## Sr2AlNbO6 [#123]
optB86b-vdW results
remark: doubtful: it includes the strain energy of another functional's geometry
enthalpy of formation: -3.24 eV per atom

## V2C [#166]
GAM results
average volume per atom: 10.8 Å³ per atom
lab value: V2C (Pbcn): volume = 10.99 Å³/atom (diffraction)